First-principles data

Within HSE06 hybrid DFT, Ba2CaMoO6 (space group Fm-3m) is found to have a theoretical least direct gap of 3.51 eV and a theoretical band gap with spin-orbit coupling of 3.45 eV.
Within HSE06 hybrid DFT, CGa3N3Si (space group Pm) is found to have a theoretical least direct gap of 3.85 eV.
Within HSE06 hybrid DFT, GeLa2MgO6 (space group P2_1/c) is found to have a theoretical least direct gap of 6.09 eV, a theoretical band gap with spin-orbit coupling of 5.92 eV, a density of 6.67 g/cm³ and an energy above competing phases of 2 meV/atom.
Within HSE06 hybrid DFT, BrCl2K3 (space group P-3m1) is found to have a theoretical least direct gap of 5.86 eV.
Within HSE06 hybrid DFT, Li2O (space group Fm-3m) is found to have a theoretical least direct gap of 7.22 eV.
MgPt3O6 (space group Cmmm) was studied in HSE06 hybrid DFT, where its theoretical least direct gap equals 1.37 eV and its theoretical band gap with spin-orbit coupling equals 1.23 eV.
AgCuGeHgTe4 (space group I-4) was studied in HSE06 hybrid DFT, where its theoretical least direct gap equals 0.49 eV.
BaHgS2 (space group Pmc2_1) was studied in HSE06 hybrid DFT, where its theoretical least direct gap equals 2.03 eV.
CuZn2GaS4 (space group I-42m) was studied in HSE06 hybrid DFT, where its theoretical least direct gap equals 2.58 eV, its theoretical band gap with spin-orbit coupling equals 2.58 eV, its density equals 4.18 g/cm³ and its energy above competing phases equals 2 meV/atom.
MgZn3Se4 (space group P-43m) was studied in HSE06 hybrid DFT, where its theoretical least direct gap equals 2.64 eV.
Within HSE06 hybrid DFT, β-AgGaO2 is found to have a theoretical least direct gap of 1.94 eV. As measured, it has a band gap of 2.19 eV (powder).
Within HSE06+D3, PbS2 (space group P-3m1) is found to have a theoretical least direct gap of 1.01 eV, a theoretical band gap with spin-orbit coupling of 0.87 eV, a density of 6.58 g/cm³ and an energy above competing phases of 392 meV/atom.
Within r2SCAN meta-GGA, ZnGeAsP (space group Cc) is found to have a theoretical least direct gap of 1.18 eV.
3R-CrCuO2 was studied in r2SCAN+U, where its theoretical least direct gap equals 2.65 eV. Measurements on it find a smallest direct gap of 3.24 eV (powder, 295 K, diffuse reflectance).
MoO2 (space group Pnma) was studied in HSE06 hybrid DFT, where its theoretical least direct gap equals 1.64 eV.
Within HSE06 hybrid DFT, Mg2O3Zn (space group P-3m1) is found to have a theoretical least direct gap of 5.08 eV, a density of 4.75 g/cm³ and an energy above competing phases of 43 meV/atom.
Within HSE06+D3, Na2PdSe2 (space group Cmc2_1) is found to have a theoretical least direct gap of 2.21 eV, a theoretical band gap with spin-orbit coupling of 1.57 eV, a density of 4.96 g/cm³ and an energy above competing phases of -43 meV/atom.
SrSn3Se4 (space group Pm) was studied in HSE06 hybrid DFT, where its theoretical least direct gap equals 0.96 eV.
wurtzite GaN (space group P63mc) was studied in HSE06 hybrid DFT, where its theoretical least direct gap equals 3.21 eV and its density equals 6.11 g/cm³. In the lab, it shows a band gap of 3.44 eV (hexagonal, 298 K) and a density of 6.15 g/cm³ (wurtzite, 300 K).
O5Ti2V (space group C2/c) was studied in HSE06 hybrid DFT, where its theoretical least direct gap equals 1.39 eV, its density equals 4.44 g/cm³ and its energy above competing phases equals 18 meV/atom.
Ba2Ga2O5 (space group Pbca) was studied in HSE06 hybrid DFT, where its theoretical least direct gap equals 4.83 eV.
Li2HfO3 (space group Cmmm) was studied in r2SCAN meta-GGA, where its theoretical least direct gap equals 5.12 eV.
Al4GeO8 (space group C2/m) was studied in HSE06 hybrid DFT, where its theoretical least direct gap equals 6.01 eV and its theoretical band gap with spin-orbit coupling equals 5.95 eV.
Within HSE06 hybrid DFT, AlSbTeZn (space group R3m) is found to have a theoretical least direct gap of 2.05 eV and a theoretical band gap with spin-orbit coupling of 1.81 eV.
Cu2SnTe4Tl2 (space group Fmm2) was studied in HSE06 hybrid DFT, where its theoretical least direct gap equals 0.93 eV.
Within HSE06 hybrid DFT, BaNb2O7Rb2 (space group Fmm2) is found to have a theoretical least direct gap of 3.72 eV and a theoretical band gap with spin-orbit coupling of 3.30 eV.
cubic O3PbTi was studied in HSE06 hybrid DFT, where its theoretical least direct gap equals 2.74 eV and its theoretical band gap with spin-orbit coupling equals 2.69 eV.
Within HSE06 hybrid DFT, LaGaSe2 (space group Pm) is found to have a theoretical least direct gap of 1.72 eV.
CsDyS2 (space group P63/mmc) was studied in HSE06 hybrid DFT (remark: 4f levels left out), where its theoretical least direct gap equals 3.74 eV and its theoretical band gap with spin-orbit coupling equals 3.01 eV.
Within HSE06 hybrid DFT, Ag2HgSe4Si (space group Pmn2_1) is found to have a theoretical least direct gap of 1.02 eV, a theoretical band gap with spin-orbit coupling of 1.01 eV, a density of 6.07 g/cm³ and an energy above competing phases of -6 meV/atom.
Within r2SCAN+U, CrO6ScTe (space group P-31c) is found to have a theoretical least direct gap of 2.85 eV.
Within HSE06 hybrid DFT, CdLi2MgP2 (space group P-4m2) is found to have a theoretical least direct gap of 2.22 eV and a theoretical band gap with spin-orbit coupling of 2.03 eV.